Computed values

Calculations on hexagonal Cd₃S₂Te(101̄0) surface (P6₃mc) (11.1 Å thin film) with HISS yield a computed min. direct gap of 1.827 eV.
Calculations on an ultrathin sheet of rhombohedral SiBiTe₃ (R3̄) (3L) with r²SCAN+D3(BJ) yield a computed min. direct gap of 1.317 eV. As measured, bulk SiBiTe3 (R-3) has a band gap of 0.25 eV (infrared absorption edge).
Calculations on an ultrathin sheet of trigonal Al₂Mg₂Se₅ (P3̄m1) (2L) with HSE12s yield a computed min. direct gap of 2.311 eV.
With HSE06, we obtain for the (11-20) surface of CsBiSTe (R3m) (10.9 Å film) a computed min. direct gap of 1.977 eV.
Calculations on trigonal In₄NP₃(112̄0) surface (P3m1) (8.0 Å thin film) with PBEsol yield a computed min. direct gap of 0.918 eV.
Calculations on an ultrathin sheet of monoclinic HfSnSe₃ (P2₁/m) (2L) with LDA (remark: doubtful: the gap is so narrow that the bands may be crossed or inverted) yield a computed min. direct gap of 0.393 eV.
Calculations on an ultrathin sheet of orthorhombic ordered GeS₀.₅Se₀.₅ (Pmc2₁) (thickness 1 layer) with GLLB-SC yield a computed min. direct gap of 2.269 eV. Measurements on bulk GeS0.5Se0.5 (alloy, Pnma) find a smallest direct gap of 1.38 eV (polarised absorption and photoreflectance).
Calculations on trigonal TiCdTeO₆(112̄0) surface (P312) (7.7 Å thin film) with HSEsol yield a computed min. direct gap of 3.640 eV.
Calculations on the (010) surface of SiGe (Fmmm) (14.3 Å film, hydrogen-capped) with r²SCAN yield a computed min. direct gap of 0.733 eV.
With HSE12, we obtain for an ultrathin sheet of monoclinic Ti₂TeSe₆ (C2/m) (2L) a computed min. direct gap of 0.897 eV.
Calculations on tetragonal PbBaCl₄(101) surface (P4/mmm) (12.2 Å thin film) with rSCAN yield a computed min. direct gap of 3.915 eV.
With r²SCAN, we obtain for tetragonal Al₂BaTe₄(101) surface (P4/nbm) (7.8 Å thin film) a computed min. direct gap of 2.272 eV.